First-principles data

## CuAu-ordered AgInSe2 (P-4m2), +3% biaxial strain in the (110) plane
MACE-MPA-0+D3(BJ) (machine-learned potential) results
strain energy per atom: 2.768 meV atom⁻¹
avg. in-plane stress (+ = tension): 0.589 GPa

## CdTe$_3$Zn$_2$ (C222$_1$, orthorhombic), (100)-plane biaxial strain: +0.75%
PBE results
V/N: 31.8 Å³ per atom

## BaMnAu2 (P4/mmm)
PBEsol results
net spin moment: 1.05 μ_B/atom

## CrHfN$_3$Zr (Imm2, orthorhombic), at p = 4 GPa
PBEsol results
remark: doubtful
cell length a: 3.016 Å
cell length b: 3.527 Å
unit cell dimension c: 11.85 Å
volumetric mass density: 9.580 g/cm3
mean nearest-neighbour distance: 1.974 Å
minimum distance from Cr to its nearest neighbors: 1.764 Å

## thortveitite-type Mg2As2O7 (C2/m)
PBEsol results
V/N: 11.9 Å³ per atom
expt.: volume 11.77 Å³/atom (diffraction)

## half-Heusler CoSbTi (F$\bar{4}$3m, cubic), at p = 2 GPa
PBEsol results
softest optical mode frequency at q = 0 (negative if unstable): 243.7 cm⁻¹

## LiAuO2 (C2/c)
LAK results
remark: doubtful
hole effective mass (harmonic mean over directions): 1.714 m0

## BaSnF4 (P4/nmm), -2.4% biaxial strain in the (001) plane, other dimensions held
HSE06 results
computed lowest direct bandgap: 4.508 eV